Simulation summary

Compound & Symmetry & System & Method & Remark & Result & lab value \\
\hline
wurtzite cadmium(II) sulfide & P6$_3$mc, No. 186 & +0.5% uniaxial strain along [1-100] & hybrid DFT (HSE06) & - & theoretical bandgap 1.98 eV & unstrained CdS (P63mc): band gap = 2.42 eV \\
α-elemental boron & R-3m, No. 166 & -0.75% uniaxial strain along [11-20] & PET-OMAD-S (machine-learned potential) & - & ΔE vs. the undeformed cell 0.553 meV atom⁻¹; σ (uniaxial, tension positive) -3.311 GPa & - \\
InSbS$_3$ & Cmc2$_1$, No. 36 & on the lattice of InAsS3 & r²SCAN+D3(BJ) & - & average nearest-neighbor distance 2.544 Å; mean distance d$_{avg}$ of the 3 nearest atoms from the Sb site 2.522 Å & - \\
Ag2CdZn3AlGaS8 & P1 & - & DFT (PBEsol) & - & average volume per atom 20.7 Å3/atom & - \\
Heusler MnCo$_2$Sn & - & +3% uniaxial strain along [110] & hybrid DFT (HSE06) & doubtful & ΔE vs. the undeformed cell 7.081 meV atom⁻¹; σ (uniaxial, tension positive) 4.160 GPa & - \\
Ni4Mg3In5 & P-43m & - & DFT (LDA) & - & formation energy -0.15 eV per atom & - \\
RbK₂H₂F & I4/mmm, No. 139 & biaxial ε_∥ = +1.5%, (001) plane & DFT (PBEsol) & - & theoretical lowest direct bandgap 3.684 eV & - \\
Hf$_3$Nb$_5$Ru$_4$ & I4/mmm, No. 139 & - & hybrid DFT (HSE06) & - & N(E) within ~0.4 eV of E$_F$ 0.441 states/eV per atom & - \\
SiGe & P6$_3$mc, No. 186 & -0.5% biaxial strain in the (10-10) plane & hybrid DFT (HSE06) & - & theoretical lowest direct bandgap 1.267 eV; ΔE vs. the undeformed cell 0.678 meV atom⁻¹; average in-plane stress (tensile positive) -1.019 GPa & - \\
4Hb-tantalum disulphide & - & - & optB86b-vdW & - & average volume per atom 19.0 Å3/atom & TaS2 (Fmm2): volume = 35.06 Å³/atom (diffraction) \\
BaPbLu4O8 & Amm2 & +3% biaxial strain in the (001) plane & DFT (LDA) & - & theoretical lowest direct bandgap 2.741 eV & - \\
NbZrS$_3$Te & P3m1, No. 156 & - & HSE06+D3(BJ) & - & formation energy -1.33 eV per atom & - \\
SrMgAu$_2$ & P4/mmm, No. 123 & on the lattice of CaMgAu2 & DFT (LDA) & doubtful & average Fermi velocity 6.735 10⁵ m/s & - \\
La2AuNi2 & Immm & - & PET-OMat-S (machine-learned potential) & - & formation energy -0.50 eV per atom & - \\
AlBP$_2$ & P3m1, No. 156 & - & HSE12 & - & average volume per atom 15.7 Å3/atom & - \\
MgSbSe$_2$I & C2/m, No. 12 & -1.6% uniaxial strain along [100] & DFT (PBEsol) & - & static dielectric constant ε$_0$ 28.2 & - \\